SevenNet-0+D3(BJ) (machine-learned potential) run on Ta2LiKO6 [R3, rhombohedral] finished: minimum optical phonon frequency ω_min at the Γ point (imaginary modes negative) = 69.17 cm-1
DFT (PBE) run on ZnAu2GeS4 [I-42m, tetragonal] finished: enthalpy of formation = -0.19 eV atom⁻¹
DFT (PBEsol) run on MoHfS3 [P2_1/m, monoclinic] finished: volume = 17.4 Å^3/atom
PET-OMAD-S (machine-learned potential) run on ordered W0.5Mo0.5N [P-6m2, hexagonal] finished: volume = 9.9 Å^3/atom
PBE+U run on EuFe6In6 [Immm] finished: largest local spin magnetic moment μ_spin = 6.790 μ_B
MACE-MPA-0 (machine-learned potential) run on Li2TaVO6 [R-3] finished: volume = 10.3 Å^3/atom
DFT-LDA run on CuPt-ordered InAlP2 [R3m] (remark: doubtful: it includes the strain energy of another functional's geometry) finished: enthalpy of formation = -0.37 eV atom⁻¹
r2SCAN+D3(BJ) run on Se [P3221] finished: calculated VBM–CBM gap = 1.37 eV [measured: Se (hexagonal tellurium structure): band gap = 1.8 eV (298 K)]
DFT (PBE) run on HfN [P6_3/mmc, hexagonal], at 5 GPa, started as P63/mmc finished: electronic density of states near the Fermi level (within about 0.2 eV) = 0.249 states/eV per atom
DFT (PBEsol) run on ordered Mg0.5Zn0.5O [R-3m, rhombohedral], -0.5% uniaxial strain along [11-20] finished: strain-induced change in total energy = 0.216 meV atom⁻¹, uniaxial normal stress (compression negative) = -1.259 GPa
rVV10+U run on Zr2LaKO6 [Amm2, orthorhombic] finished: volume = 14.5 Å^3/atom
DFT (r2SCAN) run on half-Heusler SnPtZr finished: m_e* = 0.84 m₀
DFT (PBEsol) run on Bi [P4/nmm, tetragonal], at 0.5 GPa finished: electronic density of states near the Fermi level (within about 0.2 eV) = 0.556 states/eV per atom
DFT (PBEsol) run on GaInPAs [Pmm2, orthorhombic] finished: unit cell dimension a = 4.051 Å, b-axis length = 4.078 Å, lattice parameter c = 5.802 Å, density ρ = 5.032 g cm⁻³, mean nearest-neighbour (NN) spacing = 2.450 Å
PET-OMat-S (machine-learned potential) run on cubic SnCs2Br6 finished: isotropic aggregate V_P = 1.800 km/s, isotropic aggregate V_S = 0.964 km/s, Debye temperature derived from elastic moduli = 93.85 K
MACE-MPA-0 (machine-learned potential) run on In2BiLuO6 [P-3m1, trigonal] (remark: without LO-TO splitting) finished: highest phonon wavenumber at q = 0 (without LO–TO splitting) = 604 cm-1
DFT (PBEsol) run on SnS2, nanosheet, +0.75% biaxial strain in its plane finished: strain-induced change in total energy = 1.196 meV atom⁻¹, average in-plane stress (tensile positive) = 0.644 N/m
MACE-MPA-0 (machine-learned potential) run on Sn2CuAu [P-6m2, hexagonal], -1.6% biaxial strain in the (0001) plane finished: volume = 21.2 Å^3/atom
DFT (r2SCAN) run on rock-salt BiSc, +1% uniaxial strain along [111] finished: electronic density of states near the Fermi level (within about 0.2 eV) = 0.153 states/eV per atom, avg. Fermi velocity v_F = 6.285 10⁵ m/s, strain-induced change in total energy = 0.285 meV atom⁻¹, uniaxial normal stress (compression negative) = 0.637 GPa
DFT (PBE) run on Hf2CrN3 [P-3m1] finished: volume = 10.7 Å^3/atom
DFT (PBEsol) run on HfZn2GeO6 [R3, rhombohedral], at 4 GPa finished: unit cell dimension a = 5.120 Å, lattice parameter c = 13.67 Å, density ρ = 7.671 g cm⁻³, mean nearest-neighbour (NN) spacing = 1.929 Å
LDA+SOC run on ordered Si0.5Sn0.5 [P6_3mc, hexagonal] (remark: doubtful: it includes the strain energy of another functional's geometry) finished: structural energy difference relative to the R3m form = -21.95 meV atom⁻¹
DFT (PBEsol) run on Zn2CdMgO4 [P3m1, trigonal], -2.25% biaxial strain in the (0001) plane, other dimensions held finished: average of the two in-plane principal stresses (tension taken as positive) = -6.580 GPa
MACE-MPA-0 (machine-learned potential) run on Ga6Fe6Mg [P6/mmm, hexagonal] finished: elastic tensor component C44 = 47.54 GPa, VRH Poisson's ratio = 0.272, isotropic aggregate V_P = 5.219 km/s, isotropic aggregate V_S = 2.919 km/s, Debye temperature derived from elastic moduli = 400.7 K
DFT-LDA run on rock-salt AgCl, -0.8% uniaxial strain along [001] finished: one-third of the trace of the high-frequency dielectric tensor = 5.390, polarization-averaged long-wavelength refractive index = 2.322, birefringence (n_e − n_o) = 0.019 [measured: unstrained AgCl (Fm-3m): electronic permittivity = 3.97, refractive index = 2.0105 (at 1500 nm, 297.05 K)]
DFT (PBE) run on monoclinic Li2CO3, -2.25% biaxial strain in the (100) plane finished: strain-induced change in total energy = 3.693 meV atom⁻¹, average of the two in-plane principal stresses (tension taken as positive) = -2.264 GPa
DFT (PBEsol) run on VOBr, sheet, +1.5% biaxial strain in its plane finished: net magnetization = 0.67 Bohr magnetons per atom
HSE06@PBE run on Al2InAs3 [Cmc2_1, orthorhombic] finished: calculated VBM–CBM gap = 1.69 eV
SCAN run on PdPtCo2Si4 [Pm, monoclinic] finished: electronic density of states near the Fermi level (within about 0.2 eV) = 0.230 states/eV per atom
DFT-LDA run on HfZrSr2O6 [P4/mmm, tetragonal] (remark: doubtful: it includes the strain energy of another functional's geometry) finished: enthalpy of formation = -3.79 eV atom⁻¹
GW (G0W0 from PBE) run on wurtzite InP finished: calculated VBM–CBM gap = 1.26 eV [measured: InP (P63mc): band gap = 1.42 eV (nanostructure, 300 K, photoluminescence)]
DFT-LDA run on Sn3Pb3S5Se [Cm, monoclinic], -4.5% biaxial strain in the (001) plane, other dimensions held (remark: doubtful: the cells may differ in a second way, such as a distortion that only some of them made, so their differences needn't come from the stated change) finished: strain-induced change in total energy = 53.71 meV atom⁻¹